{"compound": "Ba3Al2P4", "space_group": "Pnma", "method": "r2SCAN+rVV10", "mean Bader charge (Ba) [e]": 1.35, "mean Bader charge (Al) [e]": 2.13, "mean Bader charge (P) [e]": -2.08}
{"compound": "Mg4IrPtSi2", "space_group": "P-6m2", "method": "r2SCAN", "volume [Å³ per atom]": 17}
{"compound": "Cs6Mn3Cl14", "space_group": "P3", "method": "r2SCAN+U+rVV10", "mean Bader charge (Cs) [e]": 0.88, "mean Bader charge (Mn) [e]": 1.49, "mean Bader charge (Cl) [e]": -0.69}
{"compound": "Li2ZrSe3", "space_group": "C2/m", "method": "r2SCAN shifted to the HSE06 gap", "computed onset above band gap [eV]": 0.61, "onset of direct absorption at 10 per μm [eV]": 2.48, "direct absorption at 589 nm [per μm]": 0.052, "efficiency of an ideal solar cell 0.5 μm thick by direct absorption [%]": 11.6}
{"compound": "C5H10Cl2CuN4", "space_group": "P-1", "method": "r2SCAN+rVV10", "shear modulus [GPa]": 6.1, "Young's modulus [GPa]": 16.0, "Poisson ratio": 0.30, "density [g/cm³]": 1.84, "hydrostatic bulk modulus [GPa]": 13.0, "universal anisotropy index": 1.5}
{"compound": "Mg6Rh5Au", "space_group": "Cmmm", "method": "r2SCAN", "absorption of a small sphere in water (400 to 700 nm) [μm²/μm³]": 24, "absorption of a small sphere in water (700 to 1350 nm) [μm²/μm³]": 5.5}
{"compound": "RbGeON", "space_group": "Pca21", "method": "r2SCAN+SOC", "valence spin splitting [meV]": 4, "conduction spin splitting [meV]": 0.00}
{"compound": "Cu2FeSnS4", "space_group": "P-42m", "method": "r2SCAN", "mean Bader basin volume (Cu) [Å³]": 13.8, "mean Bader basin volume (Fe) [Å³]": 13.0, "mean Bader basin volume (Sn) [Å³]": 18.9, "mean Bader basin volume (S) [Å³]": 24.5}
{"compound": "Na3Cu2SbO6", "space_group": "C2/m", "method": "r2SCAN+U", "formation energy [eV per atom]": -1.5}
{"compound": "CuScSnSe2S", "space_group": "Cmcm", "method": "r2SCAN+SOC", "valence spin splitting [meV]": 0.00, "valence spin splitting coefficient α [eV Å]": 0.00, "conduction spin splitting [meV]": 0.00, "conduction spin splitting coefficient α [eV Å]": 0.00}
{"compound": "MgMnInCl5", "space_group": "C2/c", "method": "r2SCAN+U+rVV10", "energy above hull [meV/atom]": 63, "density [g/cm³]": 2.96}
{"compound": "3C-BaRuO3", "observed": "saturation moment per atom = 0.16 μB (3C cubic perovskite)", "method": "r2SCAN", "magnetisation [T]": 0.39, "spin polarisation at Fermi level [%]": -59}
{"compound": "La6Cu6O17", "space_group": "C2/m", "method": "r2SCAN", "plasma frequency [eV]": 2.41, "rms Fermi velocity [×10⁵ m/s]": 4.85, "resistivity times mean free path [×10⁻¹⁶ Ω m²]": 43.4, "lowest plasma frequency [eV]": 0.07, "highest plasma frequency [eV]": 3.84, "resistivity times mean free path along best axis [×10⁻¹⁶ Ω m²]": 18.1}
{"compound": "K2Pd(SeO4)2", "space_group": "P-1", "method": "r2SCAN shifted to the HSE06 gap", "refractive index at 589 nm (at 24° from c)": 1.59, "refractive index at 589 nm (at 24° from b)": 1.72, "refractive index at 589 nm (at 31° from a)": 1.73}
{"compound": "Ag3Bi3MnSe8", "space_group": "R-3m", "method": "r2SCAN+rVV10", "log moment slope with log volume": -0.03, "hydrostatic bulk modulus [GPa]": 55.7}
{"compound": "La2Ni3PdGe4", "space_group": "P-4m2", "method": "r2SCAN", "mean Bader basin volume (La) [Å³]": 20.6, "mean Bader basin volume (Ni) [Å³]": 14.8, "mean Bader basin volume (Pd) [Å³]": 19.0, "mean Bader basin volume (Ge) [Å³]": 17.9}